First-principles data

Ga1 Pd2 (space group P6_3/mmc) by r2SCAN -> ΔE_f -0.6 eV atom⁻¹ [experiment: Ga1 Pd2 (Pnma): formation enthalpy -193.2 kJ/mol (powder, direct synthesis calorimetry)]